Computed values

Compound, Space group, Case, observed, Functional, Cell volume per atom [Å3/atom]
MnB, Cmcm, -, MnB (Pnma): volume 8.58 Å³/atom (diffraction), LDA, 8
ZnRhF6, R-3, -, -, r2SCAN, 12
Mg2Cd2SSe2Te, Amm2, -, -, PBEsol, 28
Y2OsAgC, P4/mmm, -, -, optB88-vdW, 19
ZnCd3S2Se2, R3m, -, -, HISS, 20
BiScSb2S6, R3m, -, -, rVV10, 25
1T-HfS2, P-3m1, at 8 GPa, -, r2SCAN+rVV10, 19
Zn2Sn2Sb3P, C2, -, -, r2SCAN, 29
B2 cobalt monoaluminide, -, -, -, vdW-DF2, 12
SrAuZn2Sn, I4mm, -, -, HISS, 23
BAl3P3Sb, P3m1, -, -, PBEsol, 20
Ag2HgSnS3Se, Cm, -, -, r2SCAN, 26
B4P2AsSb, P-4m2, -, -, PET-OMat-S (machine-learned potential), 14
CaMgTl2BrCl5, P1, under 2 GPa pressure, -, PBEsol, 25
Ta3As, Pm-3n, -, Ta3As (C2/c): volume 17.00 Å³/atom (diffraction), r2SCAN, 17
MgCdRh2Ge, Cm, -, -, HSE06, 17
TiMnRhGe, F-43m, -, -, PBEsol, 13
Sr2Lu2AgAuS6, Amm2, -, -, PET-OMAD-S (machine-learned potential), 22
laitakarite (Bi4Se3), -, -1.5% strain applied along the [1-100] axis, unstrained Bi4Se3 (R-3m): volume 30.08 Å³/atom (diffraction), r2SCAN+D3(BJ)-ATM, 31
Si3C, Imm2, (001) in-plane biaxial strain of -3%, -, r2SCAN, 14
Y2CuIn, Fm-3m, -, -, MS-PBEl, 24
Ca2Cu2In, Immm, -, -, r2SCAN, 22
MgZnS2, P3m1, +1% uniaxial strain along [1-100], -, PET-MAD-S 1.6 (machine-learned potential), 21
Au2CuAl, P4/mmm, -, -, AM05, 15